CoSb2O6 (P42/mnm) by DFT (r2SCAN) -> site magnetic moment (max.) 2.56 μB, saturation magnetic polarisation J$_s$ 0.00 T, energy of the lowest non-ferromagnetic order relative to the ferromagnetic state -6 meV per magnetic atom; vs experimental value: ordered moment = 3.3 μB (for Co, give or take 0.2, extrapolated to 0 K, by neutron diffraction)
HIn$_2$Ti$_6$ (Fm-3m) by DFT (r2SCAN) -> site magnetic moment (max.) 0.66 μB, saturation magnetic polarisation J$_s$ 0.00 T, spin polarization ratio at the Fermi energy (absolute value) 0.00 %, energy of the lowest non-ferromagnetic order relative to the ferromagnetic state -14 meV per magnetic atom